Simulation summary

r2SCAN meta-GGA predicts that a (110) surface slab of Pd-Zn-In compound Pd8ZnIn2 (ca. 12 Å thick, in the ordered crystal's own setting) has a WF of 4.4 eV. DFT-LDA predicts that nickel aluminum phosphide (NiAlP) in F-43m has a computed band gap of 0.0 eV. HISS gives a freestanding sheet of titanium tin platinum selenide (Ti2SnPtSe8) in C2/m (thickness of 2 layers) an ionisation energy of 6.2 eV. PET-OMAD-S (machine-learned potential) gives HfTa2Se6 in C2/m (remark: doubtful: it includes the strain energy of another functional's geometry) a ΔE_f of -1.0 eV/atom. HSE06 hybrid DFT gives MgSrBaS2Br2 in Cmcm a V/N of 28 Å^3/atom. r2SCAN meta-GGA predicts that tetragonal barium yttrium tantalate has a computed largest energy gap near the Fermi level of 4.097 eV and a computed occupied-unoccupied gap of 4.097 eV. When Ba2YTaO6 (Fm-3m) is measured, the band gap is 4.6 eV (powder, diffuse reflectance). HSE06 hybrid DFT gives a (001) film of MoNiB2 (about 13 Å thick (on the ordered crystal's own axes)) a density of states within about 0.2 eV of the Fermi energy of 0.190 states/eV per atom. r2SCAN meta-GGA predicts that NiAl2O4 (nickel aluminate) in Fd-3m has a cell parameter a of 8.066 Å. When it is measured, a = 8.046 Å (partly inverse spinel, inversion parameter 0.375). MACE-MPA-0 (machine-learned potential) predicts that a neutral Mo vacancy (next to 5 S and 1 Se) in NbMo3S7Se in Cm (24-atom cell, from the pure elements) (remark: doubtful: it includes the strain energy of another functional's geometry) has a formation energy E_f of 5.2 eV. r2SCAN meta-GGA gives the (100) surface of MoSi2-type Au2Al in I4/mmm (10.0 Å film) a WF of 4.6 eV. DFT-LDA predicts that the (10-10) surface plane of Ru-Pt compound Ru4Pt in P63/mmc (9.4-Å-thick slab) has a density of states within about 0.2 eV of the Fermi energy of 1.312 states/eV per atom. DFT-LDA predicts that a Hf substitutional on Pu (Hf_Pu) in PuH3 (plutonium trihydride) in P-3m1 (site fraction 1/12) has a density of states within about 0.4 eV of the Fermi energy of 1.173 states/eV per atom, a spin polarization around the Fermi energy of 8.30 %, a total magnetic moment per cell of 4.532 μB and a maximum spin magnetic moment on a single atom of 3.986 μB. r2SCAN meta-GGA gives a neutral Ru vacancy (V_Ru) in Ta-Ru-Al compound Ta2RuAl3 in P63/mmc (36-atom simulation cell) a mean radial displacement of the defect's first coordination shell (positive outward) of -0.111 Å and a largest host-atom relaxation distance of 0.136 Å. r2SCAN meta-GGA predicts that a neutral O interstitial in BaUSi2O8 in Cmcm (24-atom cell, from the pure elements) (remark: doubtful: it includes the strain energy of another functional's geometry) has a formation energy E_f of 3.1 eV. optB86b-vdW gives copper tantalum niobium antimonide (Cu2TaNb3Sb6) in Fmm2 a density of states within about 0.4 eV of the Fermi energy of 0.581 states/eV per atom. r2SCAN meta-GGA gives a Mg substitutional on Ga (Mg_Ga) (site 1 of 2) in indium gallium aluminum antimonide (InGa2Al2Sb5) in Cm (site fraction 1/6) a cell parameter a of 14.66 Å, a unit-cell parameter b of 4.427 Å, a unit-cell parameter c of 10.82 Å, an average distance from the impurity site to the 4 nearest atoms of 2.769 Å and a volume change per atom of 0.938 %.